DFT results

| formula | space group | system | functional | remark | result | experiment |
|---|---|---|---|---|---|---|
| GaInO6ScTi | No. 146 | on the lattice of ScInGaCrO6 | r2SCAN | doubtful | density of states within about 0.2 eV of the Fermi level 0.156 states/eV per atom | - |
| Pt2NiGe3 | R3m | - | PET-OMat-S (machine-learned potential) | - | volume 17 Å³/atom | - |
| F6OsRb | No. 166 | - | HSE06 | doubtful | electron effective mass 6.02 m_e | - |
| Zr6FeAl2 | P-62m | - | PBEsol | - | volume 19 Å³/atom | volume = 20.29 Å³/atom (diffraction) |
| rhombohedral Lu6MoO12 | No. 148 | - | PBEsol | without LO-TO splitting | highest zone-center phonon 752 cm-1 | - |
| Co3Ni5 | P4/mmm | on the lattice of Co3Cu5 | PBEsol | - | magnetic moment 1.0 μB/atom | - |
| InGa3BP5 | R3m | -2.25% biaxial strain in the (11-20) plane, other dimensions held | PBEsol | doubtful: the gap is so narrow that the bands may be crossed or inverted | calculated band gap 0.1 eV | - |
| Cu4Ti3 | No. 139 | - | PBEsol | - | calculated band gap 0.0 eV | - |
| CO2 | No. 60 | at 2 GPa | SevenNet-0+D3(BJ) (machine-learned potential) | - | volume 13 Å³/atom | CO2 (Pa-3) at ambient pressure: volume = 14.82 Å³/atom (150 K, diffraction) |
| Hf9NbO3Ta2 | No. 164 | - | PBEsol+DMFT | - | largest lasting moment of a d shell in the paramagnet 0.120 μB; largest instantaneous moment of a d shell 1.748 μB; mass enhancement of the quasiparticles 1.018 | - |
| okayamalite (B2Ca2O7Si) | - | - | LDA | - | calculated band gap 5.8 eV | - |
| C8O4S2 | No. 58 | on the lattice of C8O4Se2 | PBEsol | doubtful | electron effective mass 3.09 m_e | - |
| GaPtU | No. 189 | - | PBEsol | - | lowest optical phonon at the zone centre (negative if imaginary) 65.27 cm⁻¹ | - |
| CF5NS2 | No. 2 | -1% biaxial strain in the (100) plane | r2SCAN+D3(BJ) | - | volume 14 Å³/atom | unstrained CF5NS2 (P-1): volume = 15.72 Å³/atom (diffraction) |
| Ge2Hf2Zr | No. 127 | - | r2SCAN | - | density of states within about 0.2 eV of the Fermi level 0.668 states/eV per atom; shear modulus (Hill average) 89.76 GPa; Young's modulus (Hill average) 221.0 GPa; elastic constant C11 276.2 GPa; elastic constant C12 61.22 GPa; elastic constant C13 89.29 GPa | - |
| AsAuCa | No. 189 | - | r2SCAN | - | volume 21 Å³/atom | - |
| Ta3NbN4 | Imm2 | - | PET-OMat-S (machine-learned potential) | - | shear modulus (Hill average) 218.7 GPa; Young's modulus (Hill average) 539.5 GPa; Poisson's ratio (Hill average) 0.233; longitudinal speed of sound in a polycrystal 6.938 km/s; transverse speed of sound in a polycrystal 4.093 km/s; elastic Debye temperature 607.2 K | - |
| ScHf2VC4 | P2/m | -1.5% biaxial strain in the (010) plane | PBEsol+DMFT | - | largest lasting moment of a d shell in the paramagnet 0.063 μB; largest instantaneous moment of a d shell 1.696 μB; mass enhancement of the quasiparticles 1.047 | - |
| rutile O2Ta | No. 136 | -3.6% biaxial strain in the (110) plane, other dimensions held | LDA | - | density of states within about 0.2 eV of the Fermi level 0.336 states/eV per atom | - |
| HfNaO5P | No. 15 | - | PBEsol | - | calculated band gap 4.5 eV | - |
| Pb3SnMgTe5 | R3m | -2% uniaxial strain along [11-20] | LDA | - | hole mass (harmonic mean over directions) 0.134 m_e | - |
| Hg3PbSTe3 | No. 160 | - | SevenNet-0 (machine-learned potential) | - | volume 37 Å³/atom | - |
| Mo4W5 | No. 164 | on the lattice of Ta4W5 | r2SCAN | - | elastic constant C33 373.0 GPa; elastic constant C44 132.0 GPa; Poisson's ratio (Hill average) 0.284; longitudinal speed of sound in a polycrystal 5.222 km/s; transverse speed of sound in a polycrystal 2.868 km/s; elastic Debye temperature 372.6 K | - |
| InNa4S8ScY2 | No. 12 | - | PET-OMat-S+D3(BJ) (machine-learned potential) | - | volume 21 Å³/atom | - |
| C5H5NTe3 | No. 2 | - | rVV10 | - | lattice constant a 4.515 Å; lattice constant b 7.243 Å; lattice constant c 13.60 Å; density 3.624 g/cm³; mean distance to the nearest neighbour 1.408 Å; shortest distance from N to its first shell of neighbours 1.360 Å | - |
| Mo3Nb2Se10 | No. 8 | at 2 GPa | r2SCAN+D3(BJ) | - | longest distance from Mo to its first shell of neighbours 2.547 Å; change in volume -3.948 % | - |
| Al4CCa4N3P4 | No. 107 | on the lattice of Ca4Fe4P4CN3 | HSE06 | - | calculated band gap 0.0 eV | - |
| Cs2I6LiY | No. 225 | - | PBEsol | - | electron effective mass 0.82 m_e | - |
| C6N6Se3 | P21 | at 2 GPa | r2SCAN+D3(BJ) | - | density 3.072 g/cm³; mean distance to the nearest neighbour 1.365 Å; mean distance from the Se site to its first shell of neighbours 1.816 Å | - |
| B4CoMnNi2 | No. 6 | - | LDA | - | volume 8 Å³/atom | - |
| Au8Pt | No. 139 | - | PBEsol | - | density of states within about 0.2 eV of the Fermi level 0.303 states/eV per atom; shear modulus (Hill average) 28.77 GPa; Young's modulus (Hill average) 82.07 GPa; elastic constant C11 228.3 GPa; elastic constant C12 152.3 GPa; elastic constant C13 175.4 GPa | - |
| C8H6F3NO | No. 2 | at 4.5 GPa | LDA | - | calculated band gap 3.0 eV | - |